formula, space group, case, measured, functional, remark, result
Al₃Ga₃N₇Sc, Cm, "neutral N-site vacancy (site 5 of 7), 42-atom host supercell, chemical potentials taken from the elemental phases", -, DFT (r2SCAN), -, defect formation energy 4.26 eV
CoSiY, P4/nmm, "neutral Si on the Co site, 24-atom host supercell, chemical potentials taken from the elemental phases", -, hybrid DFT (HSE06), doubtful: it includes the strain energy of another functional's geometry, defect formation energy -0.32 eV
Ca₂Cu₂Sr, P4/mbm, -, -, DFT (r2SCAN), -, lattice constant a 7.928 Å; lattice constant c 4.448 Å
MnPt2Al4, R-3m, "neutral Al interstitial, 28-atom cell, from the pure elements", -, DFT-PBEsol, -, defect formation energy 1.07 eV
AsGaInSb (010), Cm, 8.6-Å-thick slab, -, DFT (r2SCAN), -, ionization potential 4.98 eV
N₃Y₄Zn, P6₃/mmc, -, -, r2SCAN+rVV10, -, density of states within about 0.4 eV of the Fermi level 0.393 states/eV per atom
C₄NbTaTi₂, I4/mmm, "Si-for-C substitution (next to 2 Nb, 2 Ta and 2 Ti), 1 out of 16", -, DFT (r2SCAN), -, density of states within about 0.4 eV of the Fermi level 0.300 states/eV per atom
Sn₂Ta, I4/mcm, -, Sn2Ta (Fddd): volume = 22.04 Å³/atom (diffraction), r2SCAN+rVV10, -, volume 22.0 Å³ per atom